At the SevenNet-l3i5 (machine-learned potential) level, Zn<sub>2</sub>SnSiO<sub>6</sub> (R3) shows a Voigt–Reuss–Hill shear modulus of 93.33 GPa, a Hill-averaged Young's modulus of 241.8 GPa, a maximum zone-centre vibrational frequency of the computational cell of 715.0 cm-1, a ΔH<sub>mix</sub> relative to ZnSnO<sub>3</sub> (R3c) and ZnSiO<sub>3</sub> (R3c) of 5.829 meV per atom, a Hill-averaged Poisson ratio of 0.295 and a v<sub>L</sub> (polycrystal) of 7.271 km/s. At the PBE level, a Ta dopant on a Hf site (site 1 of 2) in Hf<sub>2</sub>GeSiO<sub>8</sub> (I-4) (site fraction 1/4) shows a calculated largest energy gap near the Fermi level of 3.486 eV and a calculated energy gap between occupied and unoccupied states of 0.460 eV. According to PET-OMat-S (machine-learned potential), the (100) surface of TiSi (Cmmm) (9.1 Å film) has a γ<sub>surf</sub> of 1.49 J/m². At the SevenNet-l3i5+D3(BJ) (machine-learned potential) level, La<sub>3</sub>ScO<sub>6</sub> (R3) shows an elastic modulus C<sub>44</sub> of 42.78 GPa, a maximum zone-centre vibrational frequency of the computational cell of 569.8 cm-1, a Hill-averaged Poisson ratio of 0.325, a v<sub>L</sub> (polycrystal) of 5.392 km/s, a S-wave velocity of the polycrystalline material of 2.745 km/s and a Θ<sub>D</sub> (elastic) of 366.5 K. At the PBE level, the (001) face of MnTe<sub>2</sub> (Pa-3) (6.3 Å thick layer) shows a net spin moment of 1.04 μB/atom. At the PBE level, TiAl2 (I41/amd) shows a cell volume per atom of 15.9 A^3/atom. As measured, TiAl2 (Cmmm) has a volume of 16.09 Å³/atom (diffraction). According to PBEsol, the (001) face of Ta<sub>2</sub>NbC<sub>3</sub> (Immm) (18.9 Å thick layer) has a vacuum work function of 4.25 eV. According to PBEsol, S substituting for N (site 3 of 4) in HfTi6N7 (I4/mmm) (14.3% S) has a DOS within ~0.4 eV of E<sub>F</sub> of 0.380 states/eV per atom. At the rev-vdW-DF2 level, rock-salt TiN (Fm-3m) (remark: doubtful: it includes the strain energy of another functional's geometry) shows a ΔE<sub>f</sub> of -1.92 eV per atom. Experimentally, it has a formation enthalpy of -336.4 kJ/mol, or -1.7432 eV/atom (298 K, nonstoichiometric compound). At the PBE level, a two-dimensional (2D) nanosheet of ordered PtTe₀.₅S₀.₅Se (remark: doubtful) shows an E<sub>vac</sub> − E<sub>CBM</sub> of 4.19 eV. At the MACE-MPA-0 (machine-learned potential) level, MgCdZn<sub>2</sub>O<sub>4</sub> (I4/mmm) shows a Voigt–Reuss–Hill shear modulus of 60.53 GPa, a Hill-averaged Young's modulus of 160.0 GPa and a maximum zone-centre vibrational frequency of the computational cell of 497.9 cm-1. According to PBE, the (10-10) surface of Mg2Zn (P-62m) (9.3 Å film) has a ⟨d<sub>NN</sub>⟩ of 2.801 angstrom, a separation of the film's two opposite outermost atomic planes of 7.873 angstrom and a smallest interatomic separation of 2.716 angstrom. According to r2SCAN, Pt<sub>3</sub>NiSi<sub>4</sub> (Cmc2<sub>1</sub>) has a calculated energy gap of 0.00 eV. According to RPBE, the (001) surface of bcc Fe (Im-3m) (5.7 Å film) has a vacuum work function of 3.25 eV. Experiment gives it a work function of 4.68 eV (bcc, single crystal, (001) face). At the PBE level, the (10-10) face of HfZr<sub>2</sub>N<sub>3</sub> (P-3m1) (5.5 Å thick layer) shows a DOS within ~0.2 eV of E<sub>F</sub> of 0.477 states/eV per atom. At the PW91 level, the (001) surface of rock-salt NaF (Fm-3m) (9.4 Å film) shows an ionization potential of 6.86 eV. According to PBEsol, Ga<sub>2</sub>Al<sub>4</sub>PAs<sub>5</sub> (P3m1) has a Voigt–Reuss–Hill shear modulus of 41.80 GPa, a Hill-averaged Young's modulus of 105.5 GPa, an elastic modulus C<sub>11</sub> of 138.0 GPa and an elastic modulus C<sub>12</sub> of 46.62 GPa. According to vdW-DF-cx, the (111) face of awaruite (Ni<sub>3</sub>Fe) (6.1 Å thick layer) has a DOS within ~0.2 eV of E<sub>F</sub> of 0.962 states/eV per atom, a spin polarisation of the electronic states near the Fermi level of -68.39 % and a highest spin magnetic moment among all atomic sites of 2.959 μB. At the PET-MAD-S 1.6 (machine-learned potential) level, Sc<sub>3</sub>AlInN<sub>5</sub> (Imm2) shows a maximum zone-centre vibrational frequency of the computational cell of 711.6 cm-1. According to PBEsol, Ag<sub>2</sub>SbPS<sub>6</sub> (Cm) has a cell volume per atom of 21.7 A^3/atom. At the MS2 level, a 2D form of Ga<sub>2</sub>TeSe (P-3m1) (1 ML) (remark: doubtful) shows an ionization potential of 5.59 eV. At the PBEsol level, GeSn<sub>2</sub>Si<sub>3</sub>N<sub>8</sub> (Pm) shows a Voigt–Reuss–Hill shear modulus of 63.71 GPa, a Hill-averaged Young's modulus of 170.0 GPa, a maximum zone-centre vibrational frequency of the computational cell of 990.1 cm-1, a Hill-averaged Poisson ratio of 0.334, an empirical Vickers hardness estimate of 9.620 GPa and a v<sub>L</sub> (polycrystal) of 7.327 km/s. At the PBE level, a film, in (110) orientation, of InP (thickness ≈ 8 Å, As substituted for the outermost P) shows an ionization potential of 4.80 eV. According to r2SCAN, a vanadium dopant on an Al site in B2 RuAl (Pm-3m) (site fraction 1/16) has a DOS within ~0.4 eV of E<sub>F</sub> of 0.654 states/eV per atom.